compound; symmetry; system; theory; result; experiment
hexagonal Al3 B10 Mg2; P6/mmm, No. 191; -; r2SCAN; "length of lattice vector a 3.022 Å; length of lattice vector c 16.67 Å"; -
tetragonal Ge1 Hg2 P4 Si1; I-4, No. 82; -; r2SCAN; "length of lattice vector a 5.691 Å; length of lattice vector c 10.75 Å"; -
monoclinic Al2 As1 B4 N5; Cm, No. 8; Si_Al (site 1 of 2), sublattice concentration 1/8; r2SCAN; "length of lattice vector a 15.01 Å; unit-cell edge length b 2.880 Å; length of lattice vector c 4.999 Å; mean dopant–neighbour distance over the 4 closest atoms 1.747 Å; atomic volume change ΔΩ/Ω0 -0.457 %"; -
cubic Au1 Mn2 S4; Fd-3m, No. 227; -; PBEsol; length of lattice vector a 9.793 Å; -
alpha-germanium nitride; -; -; r2SCAN; "length of lattice vector a 8.214 Å; length of lattice vector c 5.940 Å"; a = 8.202, c = 5.941 Å (powder)
Fe1 Nb2 S6; -; sheet; r2SCAN; "length of lattice vector a 3.307 Å; unit-cell edge length b 17.66 Å; thickness d from the bottommost to the topmost atom 3.606 Å"; -
stannite Cu2HgSnTe4; -; Ag_Cu, sublattice concentration 1/8; r2SCAN; "length of lattice vector a 6.297 Å; length of lattice vector c 12.40 Å; mean dopant–neighbour distance over the 4 closest atoms 2.755 Å; atomic volume change ΔΩ/Ω0 1.467 %"; -
monoclinic Ag2 Ge1 Hg1 S3 Se1; Cm, No. 8; -; HSE06; "length of lattice vector a 8.106 Å; unit-cell edge length b 7.997 Å; length of lattice vector c 7.175 Å; mass density 5.713 g/cm^3; mean nearest-neighbour (NN) spacing 2.376 Å; interaxial angle β in the conventional cell 123.9 degrees"; -
orthorhombic Fe3 Ga1; Cmcm, No. 63; -; PBEsol; "length of lattice vector a 5.123 Å; unit-cell edge length b 8.871 Å; length of lattice vector c 4.140 Å; mass density 8.377 g/cm^3; mean nearest-neighbour (NN) spacing 2.485 Å; average nearest-neighbor distance around Ga (CN = 12) 2.570 Å"; -
nickel selenide; -; (110) film, with a thickness of about 9 Å; PBEsol; "length of lattice vector a 3.558 Å; unit-cell edge length b 9.090 Å; mean nearest-neighbour (NN) spacing 2.219 Å; thickness d from the bottommost to the topmost atom 8.359 Å"; -
SrB2PbO6; R-3; -; r2SCAN; "length of lattice vector a 5.032 Å; length of lattice vector c 17.30 Å"; -
PbSn4S5; I4; -; HSE06; "length of lattice vector a 9.262 Å; length of lattice vector c 5.906 Å; mass density 5.521 g/cm^3; mean nearest-neighbour (NN) spacing 2.735 Å; closest atom–atom distance 2.690 Å"; "PbSn4S5 (montesite): density = 5.66 g/cm³ (natural, massive; species status uncertain)"
Ba2AuIn3Al4; P-4m2; -; r2SCAN; "length of lattice vector a 4.721 Å; length of lattice vector c 11.48 Å"; -
tetragonal Ni1 Pt1 Rh1 W1; I-4m2, No. 119; -; r2SCAN; "length of lattice vector a 3.808 Å; length of lattice vector c 7.556 Å; mass density 16.38 g/cm^3; mean nearest-neighbour (NN) spacing 2.682 Å; closest atom–atom distance 2.682 Å"; -
tetragonal C2 Hf1 Si1; P-4m2, No. 115; Sb_Si, sublattice concentration 1/8; r2SCAN; "length of lattice vector a 3.311 Å; length of lattice vector c 4.892 Å; mean dopant–neighbour distance over the 4 closest atoms 2.194 Å; atomic volume change ΔΩ/Ω0 2.653 %"; -
orthorhombic Cu2 Se3 Si1; Cmc2_1, No. 36; -; HSE06; "length of lattice vector a 11.64 Å; unit-cell edge length b 6.777 Å; length of lattice vector c 6.408 Å; mass density 5.150 g/cm^3; mean nearest-neighbour (NN) spacing 2.316 Å; closest atom–atom distance 2.243 Å"; Cu2 Se3 Si1 (β, monoclinic, Cc): density = 5.15 g/cm³
tetragonal Cu4 Sc3 Y1; P4/mmm, No. 123; Ta_Sc (site 3 of 3), sublattice concentration 1/12; r2SCAN; "length of lattice vector a 4.644 Å; length of lattice vector c 6.596 Å; mean dopant–neighbour distance over the 8 closest atoms 2.625 Å; atomic volume change ΔΩ/Ω0 -0.707 %"; -
triclinic Hf2 S4 Se2 Zr1; P1, No. 1; Ti_Zr, sublattice concentration 1/4; r2SCAN+D3(BJ); "length of lattice vector a 3.664 Å; unit-cell edge length b 5.988 Å; length of lattice vector c 9.684 Å; mean dopant–neighbour distance over the 6 closest atoms 2.497 Å; atomic volume change ΔΩ/Ω0 -1.227 %"; -
ScRu2Ge2; I4/mmm; -; r2SCAN; "length of lattice vector a 4.194 Å; length of lattice vector c 9.566 Å"; -
orthorhombic Ba1 La1 N1 O1; Pca2_1, No. 29; -; HSE06; "length of lattice vector a 7.343 Å; unit-cell edge length b 8.533 Å; length of lattice vector c 6.019 Å"; -
chalcopyrite zinc tin phosphide; I-42d, No. 122; In_Zn, 25% In-doped; r2SCAN; "length of lattice vector a 5.773 Å; length of lattice vector c 11.34 Å; mean dopant–neighbour distance over the 4 closest atoms 2.553 Å; atomic volume change ΔΩ/Ω0 4.514 %"; -
rhombohedral Cu1 Ga1 Y4 Zn2; R-3m, No. 166; -; r2SCAN; "length of lattice vector a 5.010 Å; length of lattice vector c 24.55 Å"; -
trigonal Ba3 Fe2 Nb1 O9; P-3m1, No. 164; Co_Fe, sublattice concentration 1/4; r2SCAN; "length of lattice vector a 5.664 Å; length of lattice vector c 6.950 Å; mean dopant–neighbour distance over the 6 closest atoms 2.027 Å; atomic volume change ΔΩ/Ω0 -0.829 %"; -
rhombohedral Ga2 Se1 Y2; R-3m, No. 166; -; r2SCAN; "length of lattice vector a 4.110 Å; length of lattice vector c 22.88 Å"; -
orthorhombic Cu3 Se2 Ta1 Te2; Cmm2, No. 35; -; r2SCAN; "length of lattice vector a 8.146 Å; unit-cell edge length b 8.353 Å; length of lattice vector c 5.800 Å"; -
HfTa2TiO8; Cm; -; r2SCAN; "length of lattice vector a 10.69 Å; unit-cell edge length b 3.873 Å; length of lattice vector c 8.044 Å"; -
rhombohedral Hf3 N8 Sc4 Zr1; R-3m, No. 166; C_N (next to 2 Hf, 3 Sc and 1 Zr), sublattice concentration 1/16; r2SCAN; "length of lattice vector a 6.403 Å; length of lattice vector c 15.68 Å; mean dopant–neighbour distance over the 6 closest atoms 2.257 Å; atomic volume change ΔΩ/Ω0 0.645 %"; -
monoclinic Hg1 S3 Te1 Zn3; Cm, No. 8; -; r2SCAN; "length of lattice vector a 15.05 Å; unit-cell edge length b 3.991 Å; length of lattice vector c 6.933 Å"; -
Hf6In2N; Fm-3m; -; r2SCAN; "length of lattice vector a 8.869 Å; mass density 12.52 g/cm^3; mean nearest-neighbour (NN) spacing 2.456 Å; average nearest-neighbor distance around In (CN = 12) 3.136 Å"; -
monoclinic ordered In0.75Ga0.25Sb; Cm, No. 8; S_Sb (site 6 of 8), sublattice concentration 1/24; r2SCAN; "length of lattice vector a 7.898 Å; unit-cell edge length b 4.557 Å; length of lattice vector c 29.82 Å; mean dopant–neighbour distance over the 4 closest atoms 2.649 Å; atomic volume change ΔΩ/Ω0 -0.774 %"; -
tetragonal Ir4 Pd1 Y5; P4/mmm, No. 123; -; r2SCAN; "length of lattice vector a 3.387 Å; length of lattice vector c 17.64 Å"; -
CsCl-type cobalt aluminide; -; -; PBEsol; length of lattice vector a 2.823 Å; a = 2.87 Å (β, cP2)